Computed values

- HgMnSe2 [R3m]: PW91 (remark: doubtful) density of electronic states g(E) within roughly 0.2 eV on either side of the Fermi level 0.050 states/eV per atom, spin polarization around the Fermi energy 26.46 %
- cubic SrHfO3: DFT-PBEsol calculated energy gap 3.74 eV [experiment: band gap 6.1 eV (cubic perovskite)]
- Ru2Rh [C2/c], under uniaxial strain of -1.2% in the [001] direction: DFT-r2SCAN distance from Ru to its farthest first-shell neighbor 2.716 Å, mean lateral strain ε_lat 0.370 %
- rock-salt CsCl, pressure: 1.5 GPa: DFT-PBEsol calculated direct gap E_g,dir 5.147 eV [experiment: CsCl (Pm-3m) at ambient pressure: band gap 8.3 eV]
- rock-salt InN, constrained to the ScN lattice: vdW-DF2 modulus of rigidity (Hill average) 130.9 GPa, polycrystalline Young's modulus (Hill) 335.3 GPa, c11 429.6 GPa, c12 167.5 GPa, c44 130.8 GPa
- 3C-SiC [F-43m]: SevenNet-l3i5+D3(BJ) (machine-learned potential) v_t (polycrystal) 6.209 km s⁻¹, Debye temperature derived from elastic moduli 944.2 K [experiment: Debye temperature 1200 K (3C, quoted as acoustic-phonon Debye temperature, approximate); SiC (phase not stated): transverse speed of sound 7750 m/s, or 7.75 km/s (ceramic, ultrasonic pulse-echo)]
- Al4PAs3 [Cm], -0.75% biaxial strain in the (001) plane: DFT-PBEsol hole effective mass (harmonic mean over directions) 0.348 m0, strain energy per atom 1.087 meV/atom, avg. in-plane stress (+ = tension) -1.012 GPa
- Zn2GeSiN4 [P2_1], (001) biaxial strain, ε = +3%: HSE06@PBE calculated energy gap 3.65 eV
- Zr3Ti2N5 [C2/m]: DFT-r2SCAN calculated energy gap 0.00 eV
- ZnSe [P6_422]: SCAN volume per atom 20.4 Å3/atom [experiment: ZnSe (F-43m): volume 22.76 Å³/atom (diffraction)]
- Ge3Sn [P3m1]: GFN1-xTB (tight binding) (remark: without LO-TO splitting) highest optical phonon frequency at Γ 240 cm-1
- Mg2CoVO6 [P2_1/m]: PBE+U volume per atom 9.4 Å3/atom
- HgMgS2 [P3m1], under uniaxial strain of -2% in the [0001] direction: DFT-r2SCAN calculated energy gap 1.19 eV
- HfZr3O8 [P1]: MACE-MPA-0+D3(BJ) (machine-learned potential) volume per atom 12.0 Å3/atom
- NaSn2As2 [R-3m]: DFT-r2SCAN density of electronic states g(E) within roughly 0.2 eV on either side of the Fermi level 0.288 states/eV per atom
- TiWCo4 [F-43m]: DFT-PBEsol spin polarization around the Fermi energy -11.12 %, highest spin moment of any atom 0.312 μ_B